DFT results

ordered V2CSn0.5Ge0.5 in P-6m2, 1/1 SL by GGA-PBEsol → average volume per atom 12.3 Å³/atom
ZrNbAl in P4/nmm by SCAN → average volume per atom 19.3 Å³/atom
CdHgTe2 in P4/nmm, 2 + 2 superlattice by AM05 → average volume per atom 27.4 Å³/atom
NaAgCdSeS in P3m1, 3 + 3 superlattice by PET-OMAD-S (machine-learned potential) → average volume per atom 22.3 Å³/atom
Sn3SSeTe in Imm2 by SG4 → average volume per atom 26.6 Å³/atom
Hf3Zr3GeBi2 in P-6, 1 + 1 superlattice by GGA-PBEsol → average volume per atom 21.9 Å³/atom
quaternary Heusler MnFeCoGa in F-43m, 1/1 SL by LAK → average volume per atom 13.2 Å³/atom
CdZn2Sb2 in P-3m1 by SevenNet-0 (machine-learned potential) → average volume per atom 24.9 Å³/atom
ordered Mo0.5W0.5Al5 in P312, 1/1 SL by PET-OMat-S (machine-learned potential) → average volume per atom 15.4 Å³/atom
CoRuNiAl in P4/mmm, 2 + 2 superlattice by GGA-PBEsol → average volume per atom 11.8 Å³/atom
ordered HgSn0.5Ge0.5P2 in I-4 by r²SCAN → average volume per atom 23.9 Å³/atom
ordered Cd0.5Hg0.5S in R3m by PET-OMat-S (machine-learned potential) → average volume per atom 26.6 Å³/atom
Cd2MgSe2Te in Imm2 by GGA-PBEsol → average volume per atom 29.6 Å³/atom
B2SbP in Pmc21 by r²SCAN → average volume per atom 14.6 Å³/atom
Hf2NiCu3AlGa in P3m1, 3/3 SL by r²SCAN → average volume per atom 14.7 Å³/atom
LiCoIrSi in P3m1, 3/3 SL by r2SCAN+rVV10 → average volume per atom 11.0 Å³/atom
BaSrCu6Si2 in P-4m2, 1 + 1 superlattice by HSE → average volume per atom 18.9 Å³/atom
wurtzite HgTe by SCAN → average volume per atom 34.1 Å³/atom [experiment: HgTe (F-43m): volume = 33.50 Å³/atom (diffraction)]
Hg2Mg4S2Te3Se in Cm by GGA-PBEsol → average volume per atom 28.9 Å³/atom
ordered Zn0.5Cd0.5As2 in F222, 1/1 SL by OFR2 → average volume per atom 22.8 Å³/atom
cubic SnTe by r²SCAN → average volume per atom 32.3 Å³/atom [experiment: volume = 31.55 Å³/atom (diffraction)]
FeB-type TiSi in Pnma by GGA-PBEsol → average volume per atom 14.5 Å³/atom
YCu3AsP in P3m1, 1/1 SL by r²SCAN → average volume per atom 15.5 Å³/atom
CuAgIn2Te4 in Pm, 1/1 SL by PET-OMat-S (machine-learned potential) → average volume per atom 33.3 Å³/atom
Rb2TiCl5 in P4/mmm by MACE-MPA-0 (machine-learned potential) → average volume per atom 32.0 Å³/atom
La2CoNiCu2Si4 in P4mm, 1/1 SL by GGA-PBEsol → average volume per atom 16.1 Å³/atom
ordered Sr0.5Ca0.5GeO3 in P4/mmm, 1/1 SL by rigid-ion Morse (force field) → average volume per atom 10.9 Å³/atom
Mn2Cu5Ni5 in Pmc21, 2/2 SL by r²SCAN → average volume per atom 11.5 Å³/atom
ordered Rb0.5K0.5NbO3 in Amm2, 1/1 SL by GGA-PBEsol → average volume per atom 13.1 Å³/atom
ordered Sn0.25Si0.75 in I-42d by r²SCAN → average volume per atom 23.3 Å³/atom
ordered HfRuSi0.5Ge0.5 in P-6m2, 1/1 SL by GGA-PBEsol → average volume per atom 16.0 Å³/atom
Fe3Ru in P63/mmc by GGA-PBEsol → average volume per atom 10.7 Å³/atom